C2H5CdN3O5S (P-1): theory against experiment

Volume. Calculations give 11 Å³/atom with r2SCAN+rVV10. In the lab it is 11.24 Å³/atom (291 K, diffraction).